Calculated properties

When uranium antimonide (#225) is calculated with DFT-LDA, the electronic density of states near the Fermi level (within about 0.4 eV) is 3.565 states/eV per atom, the spin polarization around the Fermi energy is 81.36 % and the maximum site-projected spin moment is 2.181 μ_B. Experiment gives it an ordered moment of 2.8 μB (for U). When the (100) face of Cs₂SnBr₄I₂ (#139) (thickness t = 11.9 Å) is calculated with r2SCAN+rVV10, the ionization potential is 6.55 eV.